Calculated properties

Calculations on TiNiGe2Si2 (space group C2) (at 20 GPa) with GGA-PBEsol yield a length of lattice vector a of 4.589 Å, a b-axis length of 7.700 Å, a unit cell dimension c of 4.805 Å, a mass per unit volume of 6.822 g/cm^3, a nearest-neighbor distance averaged over all atoms of 2.484 Å and a min. Ti–1NN distance of 2.474 Å.
Calculations on FePtNi2 (space group Pmm2) with GGA-PBEsol yield a net magnetization of 1.19 Bohr magnetons per atom.
With r2SCAN meta-GGA, we obtain for TaNbMo4P6 (space group Cm) (-4.5% biaxial strain in the (100) plane, other dimensions held) an energy difference ΔE with respect to the unstrained lattice of 115.9 meV/atom and a direction-averaged in-plane stress σip (positive for tension) of -30.66 GPa.
Calculations on Cd2STe (space group R3m) with PET-OMAD-S (machine-learned potential) yield a cell volume per atom of 29.2 A^3/atom.
With GGA-PBEsol, we obtain for Ca2MnCoO6 (space group P4/mmm) a length of lattice vector a of 5.276 Å, a unit cell dimension c of 3.657 Å, a mass per unit volume of 4.731 g/cm^3 and a nearest-neighbor distance averaged over all atoms of 1.998 Å.
With RPBE, we obtain for AuPb2Si2 (space group Aea2) (remark: doubtful: it includes the strain energy of another functional's geometry) a formation enthalpy of 0.15 eV/atom.
Calculations on MoN2 (molybdenum dinitride) (space group P63/mmc) with PET-OMat-S (machine-learned potential) yield a cell volume per atom of 9.6 A^3/atom.
With DFT-LDA, we obtain for Re2Mo2SSe7 (space group P3m1) a N(E) within ~0.4 eV of EF of 0.457 states/eV per atom.
With GGA-PBE, we obtain for Ag7In3 (space group P3m1) (-1.6% uniaxial strain along [0001]) a N(E) within ~0.2 eV of EF of 0.354 states/eV per atom.
Calculations on Si3Ge2Sn (space group Imm2) with r2SCAN meta-GGA (remark: doubtful: the gap is so narrow that the bands may be inverted) yield an electron effective mass m* of 0.16 mₑ.
As measured, unstrained ZrNi (Cmcm) has a volume of 16.65 Å³/atom (diffraction). Calculations on B33 ZrNi (-1.6% biaxial strain in the (001) plane) with GGA-PBEsol yield a cell volume per atom of 15.9 A^3/atom.
With LAK, we obtain for Zr5C2O3 (space group R-3m) (remark: doubtful: it includes the strain energy of another functional's geometry) a formation enthalpy of -1.90 eV/atom.
Calculations on cubic Laves phase lanthanum dialuminide (space group Fd-3m) with PET-OMAD-S (machine-learned potential) yield a softest optical mode frequency at q = 0 (negative if unstable) of 83.21 cm-1.
Calculations on W3GaC (space group Pm-3m) (on the lattice of Mn3GaC) with GGA-PBEsol yield a N(E) within ~0.2 eV of EF of 0.450 states/eV per atom, a ħω_p (directional average) of 6.178 eV and a direction-averaged ρλ of 8.172 10⁻¹⁶ Ω m².
Calculations on GaAlSb2 (space group R3m) (-4.5% uniaxial strain along [11-20]) with GGA-PBEsol yield a length of lattice vector a of 4.341 Å, a unit cell dimension c of 21.45 Å, a mass per unit volume of 4.996 g/cm^3, a nearest-neighbor distance averaged over all atoms of 2.626 Å, a min. Al–1NN distance of 2.630 Å and a longest Al–neighbour distance in the first coordination sphere of 2.669 Å.
In the lab, unstrained LaScO3 (Pnma) shows a band gap of 6.0 eV (onset of optical conductivity). Calculations on LaScO3 (space group P3m1) (on the lattice of LaLuO3) with r2SCAN meta-GGA yield a calculated minimum direct band gap of 3.994 eV.